We ran r2SCAN on Nd3YTi4O14 in R-3m and found that its cell volume per atom is 12.3 Å³ per atom. When KSrBi2O6 in Pmc21 is calculated with PBEsol, the cell volume per atom is 15.0 Å³ per atom. We ran r2SCAN on Ba₂CaPd₂ in No. 127 and found that its cell volume per atom is 31.6 Å³ per atom. When Zr4Al3C6 in P-6m2 is calculated with r2SCAN, the cell volume per atom is 12.5 Å³ per atom. When La₂Al₃Si in No. 25 is calculated with r2SCAN, the cell volume per atom is 24.4 Å³ per atom. When La5Pb3Se in P63/mcm is calculated with PBE, the cell volume per atom is 33.0 Å³ per atom. We ran r2SCAN on Ba₃SrAl₈ in No. 123 and found that its cell volume per atom is 29.2 Å³ per atom. We ran r2SCAN on KCa₂PdH₅ in No. 140 and found that its cell volume per atom is 13.9 Å³ per atom. We ran BEEF-vdW on Ba₅Nb₂O₁₀ in No. 5 and found that its cell volume per atom is 17.4 Å³ per atom. When TlYO2(NO3)2 in P2/c is calculated with r2SCAN+rVV10, the cell volume per atom is 11.6 Å³ per atom. We ran r2SCAN on antiperovskite Tb₃SnC and found that its cell volume per atom is 23.6 Å³ per atom. We ran r2SCAN+rVV10 on UMoO₆ in No. 2 and found that its cell volume per atom is 14.4 Å³ per atom. Experimentally, UMoO6 (P21/c) has a volume of 16.21 Å³/atom (diffraction). When B2 NpAs is calculated with r2SCAN, the cell volume per atom is 23.0 Å³ per atom. In the lab, NpAs (Fm-3m) shows a volume of 24.67 Å³/atom (diffraction). When SrTa2O6 in R32 is calculated with r2SCAN, the cell volume per atom is 13.7 Å³ per atom. In experiments on SrTa2O6 (Pnma), the volume is 13.12 Å³/atom (diffraction). When BaTiO₃ in No. 57 (ISPIN = 1) is calculated with r2SCAN+rVV10, the cell volume per atom is 15.6 Å³ per atom. In the lab, BaTiO3 (R3m) shows a volume of 12.84 Å³/atom (diffraction). We ran r2SCAN on Sc₂Rh₃Si₅ in No. 128 and found that its cell volume per atom is 15.0 Å³ per atom.